Simulation summary

Formula, Symmetry, System, Theory, Result, experimental value
CuGa2Te4, "Aem2, No. 39", -, MACE-MPA-0 (machine-learned potential), isotropic shear modulus μ (Hill approximation) 13.76 GPa; isotropic Young's modulus in the Voigt–Reuss–Hill (VRH) scheme 35.41 GPa; max. Γ phonon freq. (computed cell) 195.2 cm⁻¹; relative energy E_rel (reference: I-42m ordering) -3.174 meV per atom; Poisson's ratio from the Hill-averaged bulk and shear moduli 0.287; polycrystalline longitudinal sound velocity 2.877 km s⁻¹, -
GaSbO4, P2/c, -, r2SCAN, m_e* 0.23 m₀, -
CdZn3Se4, I-42m, -, PBEsol, C33 81.10 GPa; C44 34.02 GPa; Poisson's ratio from the Hill-averaged bulk and shear moduli 0.325; polycrystalline longitudinal sound velocity 4.158 km s⁻¹; transverse sound velocity v_t of the polycrystalline aggregate 2.117 km s⁻¹; θ_D^el 245.7 K, -
C2H12B2N2, P21/c, -, LDA, calculated E_gap 5.8 eV, -
FeGaO4, "I4_1md, No. 109", +0.8% biaxial strain in the (001) plane, r2SCAN, atomic volume 10 Å³/atom, -
Cu2ZnSiSe4, "Pmn2_1, No. 31", -, PBEsol, onset of the high-absorption region (α ≥ 10/μm) 2.196 eV; reflectivity R(λ = 589 nm) 32.12 %; n at 589 nm 3.571; extinction coefficient at 589 nm 0.384; n at 193 nm 1.957; extinction coefficient at 193 nm 2.147, -
Ru4Zn3Sn, I4/mmm, -, HSE06, atomic volume 14 Å³/atom, -
Ta2Se, "P4/nmm, No. 129", -3% biaxial strain in the (001) plane, HSE06+D3(BJ), atomic volume 17 Å³/atom, unstrained Ta2Se (P4/nmm): volume 18.67 Å³/atom (diffraction)